Computed values

fluorite-type Sn2Pt, (111) biaxial strain, ε = +0.75%; optB88-vdW; volume: 23.6 Å³/atom; vs experiment: unstrained Sn2Pt (Fm-3m): volume = 22.25 Å³/atom (diffraction)
Fe3GaBa2O8 in P3, no. 143; GGA-PBEsol (remark: not the ground state); volume: 16.0 Å³/atom
Nb3Mo2Ru in Cmmm, -1.5% biaxial strain in the (001) plane; r²SCAN; volume: 16.1 Å³/atom
NbBiO4 in C2/c, no. 15, (010) biaxial strain, ε = -1.5%; SevenNet-l3i5 (machine-learned potential); volume: 13.5 Å³/atom; vs experiment: unstrained NbBiO4 (P-1): volume = 13.55 Å³/atom (diffraction)